Calculated properties

NbCr2 (space group I4_1/amd)
functional: GGA-PBEsol
average volume per atom: 14 Å³/atom
measured: NbCr2 (Fd-3m): volume 14.13 Å³/atom (diffraction)

Ba2TiNbO6 (space group Fm-3m)
functional: PBEsol+DMFT
long-time d-shell moment in the paramagnet (maximum over sites): 0.166 Bohr magnetons
maximum short-time (τ = 0) d-shell moment: 1.425 Bohr magnetons
m*/m_band: 1.271

TiVNb2O8 (space group Immm)
functional: SCAN
electronic DOS in a window of about ±0.4 eV centered on the Fermi energy: 0.327 states/eV per atom
degree of spin polarisation around E_F: 59.20 %
max. atomic spin moment m_s: 2.030 Bohr magnetons

CsKRb2Li4Te4 (space group I4mm), +1.5% biaxial strain in the (001) plane, other dimensions held
functional: r²SCAN
energy relative to the unstrained structure: 2.018 meV per atom
average in-plane stress (σ_xx + σ_yy)/2 (tensile > 0): 0.636 GPa